formula	space group	case	method	remark	highest Γ-point phonon frequency [1/cm]	experiment
orthorhombic TaW2	Fmmm	+1.5% biaxial strain in (001), no Poisson relaxation	DFT-r2SCAN	without LO-TO splitting	186	-
cubic Li2AuSn	F-43m	-	PBE+D3(BJ)	without LO-TO splitting	353	-
tetragonal IrNi2Cu2	I4/mmm	-	PET-OMat-S (machine-learned potential)	without LO-TO splitting	269	-
orthorhombic GeSc2SeTe3	Imm2	-	PET-OMat-S (machine-learned potential)	without LO-TO splitting	226	-
hexagonal PbBr2	P6_3mc	-	DFT (LDA)	without LO-TO splitting	154	-
trigonal CoAl2	P-3m1	-	DFT (LDA)	without LO-TO splitting	356	-
orthorhombic B3N2P	Imm2	under +3% shear between [001] and [100]	DFT-PBE	without LO-TO splitting	986	-
cubic perovskite RbMgF3	Pm-3m	-	DFT-PBEsol	without LO-TO splitting	401	-
tetragonal YInGaN3	I4mm	-	SevenNet-l3i5 (machine-learned potential)	without LO-TO splitting	658	-
B1 CrN	-	-	PET-OMat-S (machine-learned potential)	not the ground state; without LO-TO splitting	188	CrN (Fm-3m): highest zone-centre phonon 403 cm⁻¹ (film, 300 K, far-infrared ellipsometry)
perovskite KTaO3	-	[111] axis strained uniaxially by -3%	DFT-PBE	without LO-TO splitting	533	unstrained KTaO3 (Pm-3m): highest zone-centre phonon 546 cm⁻¹ (single crystal, 300 K, hyper-Raman scattering)
hexagonal ordered Si0.5Sn0.5	P6_3mc	-0.5% equibiaxial strain in (0001)	CHGNet 0.3.0 (machine-learned potential)	without LO-TO splitting	299	-
orthorhombic Sr2Au2SiGe	Pmm2	-	PET-OMat-S (machine-learned potential)	without LO-TO splitting	289	-
tetragonal Li2PdH4	I4/mmm	-	PET-OMat-S (machine-learned potential)	without LO-TO splitting	1854	-
rhombohedral LaCuNCl	R3m	-	DFT-PBE	without LO-TO splitting	637	-
trigonal ordered Sn0.25Ge0.75	P-3m1	+4.5% equibiaxial strain in (0001)	DFT-r2SCAN	without LO-TO splitting	265	-
trigonal Cu2GaAlO4	P-3m1	-	r2SCAN+rVV10	without LO-TO splitting	801	-
hexagonal-diamond Ge	-	-	GFN1-xTB (tight binding)	without LO-TO splitting	231	highest zone-centre phonon 299 cm⁻¹ (4-layer polytype, powder, Raman)
MoSeTe	-	2D sheet, both in-plane lattice constants changed by +2%	DFT-PBE	without LO-TO splitting	307	-
beta-GaSe	P6_3/mmc	+2.4% equibiaxial strain in (0001)	DFT (LDA)	without LO-TO splitting	307	unstrained GaSe (hexagonal layered (beta), P63/mmc): highest zone-centre phonon 306.4 cm⁻¹ (single crystal, Raman scattering)
Mg3ZnO4	P4/mmm	-	DFT-r2SCAN	without LO-TO splitting	622	-
MgCdZn3Se5	R3m	-	MACE-MPA-0+D3(BJ) (machine-learned potential)	without LO-TO splitting	317	-
cooperite (PtS)	-	-1.5% equibiaxial strain in (100)	DFT-PBEsol	without LO-TO splitting	494	-
trigonal ordered Sn0.25Si0.25Ge0.5	P3m1	+1% equibiaxial strain in (0001)	DFT-PBE	without LO-TO splitting	339	-
cubic ordered InSb0.25P0.75	P-43m	-	GFN1-xTB (tight binding)	without LO-TO splitting	326	-
orthorhombic Fe2CoPt	Pmmm	-	PET-OMat-S (machine-learned potential)	without LO-TO splitting	232	-
trigonal ordered Ge0.25Si0.75	P3m1	pressure: 1 GPa	GFN1-xTB (tight binding)	without LO-TO splitting	455	Ge0.25Si0.75 (diamond-type random alloy, Fd-3m): highest zone-centre phonon 502 cm⁻¹ (film, 300 K, Raman scattering)
half-Heusler ScPdSb	-	-	PET-OMat-S (machine-learned potential)	without LO-TO splitting	210	-
Heusler MgPd2In	-	-	DFT-PBEsol	without LO-TO splitting	260	-
CuPt-ordered GaP0.5As0.5	R3m	-	DFT-PBEsol	without LO-TO splitting	350	-
CuAu-ordered GaSb0.5As0.5	-	+1.5% equibiaxial strain in (100)	PET-OMAD-S+D3(BJ) (machine-learned potential)	without LO-TO splitting	244	-
Ba2SeS	P4/mmm	+1.2% biaxial strain in the (001) plane	DFT-PBEsol	without LO-TO splitting	152	-